Crystal, Symmetry, Case, Method, Result, lab value
C4H3BrN2, P21/c, at 4 GPa, r2SCAN+D3(BJ), volume 10.1 Å³ per atom, "C4H3BrN2 (P21/c) at ambient pressure: volume = 12.61 Å³/atom (193 K, diffraction)"
GaInSe₂, "Fd-3m, cubic", -, r2SCAN-L, density of states within about 0.4 eV of the Fermi level 0.289 states/eV per atom, -
CdI2-type S₂Si, "P-3m1, trigonal", 8 GPa, rev-vdW-DF2, calculated band gap 0.76 eV, -
BeMg₂Te₅Zn₂, "I-4m2, tetragonal", "uniaxial strain ∥ [110]: -2.4%, transverse dimensions constant", MS2, calculated band gap 2.23 eV, -
Ge2STe3, P-3m1, on the lattice of Hf2STe3, rev-vdW-DF2, density of states within about 0.4 eV of the Fermi level 0.628 states/eV per atom, -
As2Se3, C2/m, at 3 GPa, PET-OMAD-S+D3(BJ) (machine-learned potential), volume 20.2 Å³ per atom, As2Se3 (C2/m) at ambient pressure: volume = 23.13 Å³/atom (diffraction)
Co₄FePd, "P3m1, trigonal", -, PET-OMat-S (machine-learned potential), shear modulus (Hill average) 80.07 GPa; Young's modulus (Hill average) 201.0 GPa; elastic constant C11 261.1 GPa; elastic constant C12 96.17 GPa; elastic constant C13 60.84 GPa; elastic constant C33 274.9 GPa, -
TiPt7, P-6m2, -, PBEsol, density of states within about 0.2 eV of the Fermi level 1.193 states/eV per atom; shear modulus (Hill average) 75.27 GPa; Young's modulus (Hill average) 206.8 GPa; elastic constant C11 412.6 GPa; elastic constant C12 214.4 GPa; elastic constant C13 202.8 GPa, -
LaZrP2, R-3m, -, r2SCAN, density 5.403 g/cm³; mean distance to the nearest neighbour 2.765 Å; lattice constant a 3.952 Å; lattice constant c 19.91 Å; mean distance from the Zr site to its 6 nearest neighbours 2.704 Å, -
C10H14O4Pt, P-1, at 4 GPa, rev-vdW-DF2, calculated smallest direct gap 2.166 eV, -
C₄H₆N₂O₂Ge, "Pmmn, orthorhombic", -, HSE06+D3, volume 11.4 Å³ per atom, -
O₈PbZn₇, "P3m1, trigonal", -, HSE06, calculated band gap 2.41 eV, -